Within GGA-PBEsol, tetragonal PZT 50/50 [No. 107] is found to have an E_form of -2.47 eV per atom.

monoclinic Co3LiO6 [No. 12] was studied in HSE, where its maximum atom-resolved spin moment equals 1.018 μB.

LiH [Fm-3m] (-1% biaxial strain in the (111) plane) was studied in GGA-PBEsol, where its low-frequency dielectric constant equals 13.6. As measured, unstrained LiH (Fm-3m) has a static permittivity of 13.2 (298 K, 6Li isotope).

InGaAl2O6 [R3] (+0.5% biaxial strain in the (0001) plane) was studied in MACE-MPA-0 (machine-learned potential), where its energy relative to the unstrained structure equals 0.699 meV/atom and its direction-averaged in-plane stress σip (positive for tension) equals 2.216 GPa.

Zr4Si3Ge [P2/m] was studied in GGA-PBEsol, where its E_form equals -0.65 eV per atom.

Within PET-OMAD-S (machine-learned potential), trigonal TaTiHfN3 [No. 156] is found to have an E_form of -1.67 eV per atom.

HfSiGe2 [P3m1] was studied in PET-MAD-S 1.6 (machine-learned potential) (remark: without LO-TO splitting), where its highest optical phonon frequency at Γ equals 380 cm^-1.

Within GGA-PBEsol, a sheet of WPI (in-plane strain: +3%, biaxial) (remark: doubtful) is found to have a density of states within about 0.2 eV of the Fermi energy of 0.403 states/eV per atom.

L12 Ru3Nb (at 10 GPa) was studied in rVV10, where its cell volume per atom equals 14.6 Å³/atom.

Within GGA-PBEsol, hexagonal MoWS2Se2 [No. 187] (ε_biax = -3% in the (0001) plane) is found to have a computed band gap of 0.70 eV. In the lab, MoWS2Se2 (alloy, P63/mmc) shows an optical gap of 1.74 eV (nanostructure, UV-Vis absorbance).

Al2NP [P3m1] (-4.5% biaxial strain in the (0001) plane) was studied in optB88-vdW, where its energy relative to the unstrained structure equals 49.64 meV/atom and its direction-averaged in-plane stress σip (positive for tension) equals -12.31 GPa.

Within r2SCAN0, tetragonal lithium manganese phosphate [No. 112] (remark: doubtful: it includes the strain energy of another functional's geometry) is found to have an energy relative to the I-4 ordering of 6.039 meV/atom.

Within DFT-LDA, trigonal Pt2Sn2S7Se [No. 156] (ε_biax = -0.75% in the (0001) plane) is found to have a me* of 0.36 mₑ.

Within GGA-PBEsol, rhombohedral BaTiO3 [R3m] is found to have a me* of 1.13 mₑ. Experiment gives BaTiO3 (P4mm) an electron mass of 6.5 m_e.

Within HSE, zircon-type bismuth vanadate (at 9 GPa) is found to have a computed lowest direct bandgap of 3.255 eV.

Within PET-OMat-S (machine-learned potential), hexagonal ruthenium monosilicide [No. 194] (atoms initially in the NiAs-type arrangement) is found to have a cell volume per atom of 14.3 Å³/atom.

Within EAM (force field), orthorhombic NiPd3Co4 [No. 38] is found to have a compression modulus of 175 GPa.

orthorhombic ordered Hf0.5Zr0.5O2 [No. 59] (+1.6% uniaxial strain parallel to [001]) was studied in PBE0@PBE, where its computed band gap equals 7.00 eV.

Ge3C [P3m1] was studied in r²SCAN, where its cell volume per atom equals 17.1 Å³/atom.

tetragonal AgCoGdB2 [No. 119] was studied in r²SCAN (remark: doubtful: it includes the strain energy of another functional's geometry), where its E_form equals 0.02 eV per atom.

SnSi5 [P21/m] (-1% biaxial strain in the (001) plane) was studied in r²SCAN (remark: doubtful: the gap is so narrow that the bands may be inverted), where its me* equals 0.26 mₑ.

CaZnBiF [P-6m2] (at 6 GPa) was studied in GGA-PBEsol, where its cell parameter a equals 5.115 Å, its c-axis length equals 4.708 Å, its calculated density equals 5.191 g/cm³, its avg. NN distance rNN equals 2.354 Å and its average distance from the Bi site to its 2 nearest neighbors equals 2.354 Å.

Within DFT-LDA, monoclinic Ti2Ba2N3F3 [No. 8] (remark: doubtful: it includes the strain energy of another functional's geometry) is found to have an E_form of -2.38 eV per atom.

Within r2SCAN+D3(BJ), TiF2Cl2 [Cmmm] (+1% biaxial strain in the (010) plane, other dimensions held) is found to have an avg. NN distance rNN of 2.066 Å, a shortest Ti nearest-neighbour distance of 1.960 Å and a d_max from Ti to its first coordination shell of 1.962 Å.